1. GeSiC2(11-20) slab in R3m, rhombohedral, 6.3 Å film: AM05 theoretical band gap 0.00 eV
2. Sn3PtS8 in R-3m: WC theoretical band gap 0.93 eV
3. BiSbSeTe2, sheet: HSE06@PBE theoretical band gap 1.13 eV
4. NiCoSi(001) slab in Pnma, orthorhombic, 10.5 Å film: PBE theoretical band gap 0.00 eV
5. Sn2GeSeTe2(11-20) slab in P3m1, trigonal, 6.4 Å film: PBEsol theoretical band gap 0.32 eV
6. nickel(111) slab in Fm-3m, cubic, 14.0 Å film: WC theoretical band gap 0.00 eV; vs experiment: bulk Ni (Fm-3m): band gap = 0 eV (a metal, no gap)
7. NbC in F-43m, (110) surface, 5.1 Å film: PBE theoretical band gap 0.00 eV; vs experiment: bulk NbC (NaCl type, Fm-3m): band gap = 0 eV (a metal, no gap)
8. GeO, sheet: HSE06 theoretical band gap 3.66 eV
9. V2CdZnO7 in C2, monoclinic: r2SCAN theoretical band gap 2.68 eV
10. NiCoGe2(010) slab in Pmn21, orthorhombic, 5.3 Å film: RPBE theoretical band gap 0.00 eV
11. cesium hexafluoroplatinate(IV) in Fm-3m, cubic: HSEsol theoretical band gap 4.94 eV
12. δ-cesium lead iodide: HSE06 theoretical band gap 3.19 eV
13. K2CuAs in Cmcm, (010) surface, 15.2 Å film: PBE theoretical band gap 0.00 eV
14. ZrHfSiGeO8 in I-4m2, tetragonal: SCAN theoretical band gap 5.44 eV
15. SnGeN2 in Ima2: HSE06@PBE theoretical band gap 1.32 eV
16. WO3 in P4/nmm: GW (G₀W₀@PBE) theoretical band gap 1.08 eV; vs experiment: WO3 (phase not stated): band gap = 2.6 eV (direct)
17. HgZnCd4Mg2Te8 in Imm2, orthorhombic: LDA theoretical band gap 0.44 eV
18. magnesium selenide, (11-20)-oriented slab, about 8 Å thick: HSE06 theoretical band gap 3.86 eV
19. TaLi2SbN4(010) slab in C2/m, monoclinic, 4.6 Å film: HSE06 (remark: doubtful: the step to a band edge, which was taken from another method's bands, may not hold here) theoretical band gap 0.00 eV
20. In2SbCl in P-6m2, hexagonal, two-dimensional (2D) nanosheet, 3 layers: HSE06 theoretical band gap 0.00 eV
21. zirconium germanate in I41/a, tetragonal: PBEsol theoretical band gap 3.91 eV
22. WTiNaO4 in P3m1, trigonal, two-dimensional (2D) nanosheet, 1 layer: optB86b-vdW theoretical band gap 0.00 eV
23. frankdicksonite (barium fluoride), (111) surface, 14.5 Å film: r2SCAN theoretical band gap 6.85 eV; vs experiment: bulk BaF2 (fluorite, Fm-3m): band gap = 10.59 eV (low temperature)
24. vanadium(III) oxychloride in Pmmn, orthorhombic: r2SCAN+rVV10 (remark: doubtful: the gap is so narrow that the bands may be crossed or inverted) theoretical band gap 0.13 eV; vs experiment: optical gap = 2.1 eV (roughly, at an unstated temperature, by optical absorption, on thin flakes)